Simulation summary

| crystal | symmetry | system | experimental value | theory | result |
|---|---|---|---|---|---|
| Sc4Zr5 | P6/mmm | - | - | r2SCAN | shear elastic modulus 51 GPa; elastic modulus 125 GPa |
| Cs2Cd2InAlTe6 | C2/c | - | - | r2SCAN | volume 40.1 Å3/atom |
| BiScAlTe3 | P-3m1 | - | - | r2SCAN+D4 | shear elastic modulus 13 GPa; elastic modulus 32 GPa |
| CoFe2TeSe2 | Pmmn | - | - | r2SCAN | shear elastic modulus 13 GPa; elastic modulus 31 GPa |
| Zn3ZrTi2N6 | P31m | - | - | r2SCANh | calculated smallest direct band-gap energy Eg,dir 2.70 eV; calculated fundamental gap including spin–orbit effects 2.39 eV; theoretical density 5.82 g/cm³; energy above the convex hull of competing phases 42 meV/atom |
| Ga22O5Se23 | Cm | gap: HSE06 | - | r2SCAN with the gap of HSE06, with independent particles | thickness needed to block 193 nm light to OD 3 50 nm; refractive index n of the film at 193 nm 2.07; film extinction coefficient at 193 nm 2.11 |
| Na2CrO2 | P-3m1 | - | - | r2SCAN | median-to-maximum ratio of the plasma frequencies along the three principal axes 1; planar-surface αs 56 %; visible light transmittance of a film 10 nm thick 88 %; −ε′/ε″ (633 nm) 0.00; R at 633 nm 45 %; redness minus yellowness (a* − b*) -12 |
| B1 MgS | - | - | volume 17.61 Å³/atom (diffraction) | HSE06 | volume 17.5 Å3/atom |
| ScRe2 | P63/mmc | - | superconducting temperature 4.2 K (MgZn2 type) | isotropic Eliashberg theory in r2SCAN | r2SCAN-based critical temperature within the isotropic Migdal–Eliashberg formalism 3.3 K |
| In3SnO6 | P-1 | - | - | r2SCAN+rVV10 | incompressibility 152 GPa |
| NF3 | Pnma | (201)-oriented surface | - | r2SCAN+rVV10 | specific surface energy 0.09 J/m^2 |
| CaAu6Bi2 | P-3m1 | - | - | PBEsol | volume 21.5 Å3/atom |
| Pd6ZnBi | P4/mmm | - | - | r2SCAN | volume 15.9 Å3/atom |
| V2CrFe | Fm-3m | - | - | PBEsol | ΔEf -0.19 eV atom⁻¹ |
| LiNbMoS4 | P2/m | - | - | HSE06+D3 | ΔEf -1.29 eV atom⁻¹ |
| wolframite-type InVO4 | P2/c | - | - | HSE06 | calculated band gap 3.13 eV |